Simulation summary

breithauptite (NiSb) | r2SCAN meta-GGA | average volume per atom: 17.1 A^3/atom; vs lab value: volume 17.22 Å³/atom (diffraction)
Cu2Ga2TeSe3 in C2, monoclinic | HSE06 hybrid DFT | average volume per atom: 23.5 A^3/atom
MnVTe3 in P21/m, monoclinic | r2SCAN+rVV10 | average volume per atom: 25.3 A^3/atom
SmCo9Si2 in I41/amd, tetragonal | r2SCAN meta-GGA | average volume per atom: 12.4 A^3/atom; vs lab value: volume 12.49 Å³/atom (diffraction)
Y2FeCrO6 in P21/c, monoclinic | r2SCAN+rVV10 | average volume per atom: 11.0 A^3/atom
tetragonal spinel NiRh2O4 | r2SCAN meta-GGA | average volume per atom: 10.9 A^3/atom
Ni7Ge3 in C2/m, monoclinic | r2SCAN meta-GGA | average volume per atom: 11.3 A^3/atom
thortveitite-type Mg2As2O7 | r2SCAN meta-GGA | average volume per atom: 11.8 A^3/atom; vs lab value: volume 11.77 Å³/atom (diffraction)
La2MgNiO6 in R-3 | r2SCAN+U+rVV10 | average volume per atom: 11.3 A^3/atom
Ti4WIr3 in P4/mmm, tetragonal | r2SCAN meta-GGA | average volume per atom: 15.1 A^3/atom
Ag3BeTe4 in I-42m, tetragonal | r2SCAN meta-GGA | average volume per atom: 28.6 A^3/atom
Zr3PbC in Pm-3m, cubic | r2SCAN meta-GGA | average volume per atom: 19.3 A^3/atom
beta-InSe in P63/mmc, hexagonal | r2SCAN meta-GGA | average volume per atom: 30.9 A^3/atom
YFe(BO3)2 in R-3, rhombohedral | HSE06 hybrid DFT | average volume per atom: 10.3 A^3/atom
RbPrB12O in Imm2, no spin | r2SCAN meta-GGA | average volume per atom: 10.9 A^3/atom
Ba2UO2(PO4)2 in C2/m, monoclinic | r2SCAN meta-GGA | average volume per atom: 15.7 A^3/atom; vs lab value: volume 15.35 Å³/atom (293 K, diffraction)